N12 predicts that HfPdGa₂ (P4/mmm, no. 123) has a lowest Γ-point phonon frequency excluding acoustic modes (imaginary reported as negative) of 100.4 cm-1.
evGW@r²SCAN gives Sr₂ZnSe₂F₂ (P-4m2, no. 115) a calculated minimum direct energy gap of 4.234 eV.
PBEsol+SOC gives TiAg₅ (P4/mmm, no. 123) a calculated band-gap energy of 0.0 eV.
DFT-r2SCAN gives CuSiTe3 (R-3) (remark: doubtful: it includes the strain energy of another functional's geometry) a ΔEf of 0.0 eV per atom.
DFT-HSE06 predicts that YRbO₂ (R-3m, no. 166) has a calculated minimum direct energy gap of 2.316 eV and a median energy of optical transitions of 10.99 eV.
mTASK predicts that BaCdCu2P2 (P-3m1) (on the lattice of BaMgCu2P2) (remark: doubtful: the gap is so narrow that the bands may be crossed or inverted) has a calculated minimum direct energy gap of 1.058 eV.
MS1 predicts that Ba2BiNbO6 (R-3) (-1% biaxial strain in the (0001) plane) has a calculated minimum direct energy gap of 2.353 eV. Measurements on Ba2BiNbO6 (double perovskite, R-3) find a smallest direct gap of 3.24 eV (film, UV-vis transmission and reflection).
r²SCAN+D3(BJ)-ATM gives Cs₅AuI₄ (I4/mmm, no. 139) a ΔEf of -1.6 eV per atom.
DFT-r2SCAN gives Ag₂MnGeS₄ (I-4, no. 82) a cell volume per atom of 22 Å³/atom.
DFT-HSE06 predicts that Cs₂PbZn₂Se₄ (C2/m, no. 12) has a calculated minimum direct energy gap of 2.349 eV.
DD-r²SCANH gives CsPb₂F₅ (I4/mmm, no. 139) a calculated band-gap energy of 6.4 eV.
DFT-PBEsol gives Rb₄Au₄Se₂TeS (Imm2, no. 44) (P = 4 GPa) a calculated band-gap energy of 1.5 eV.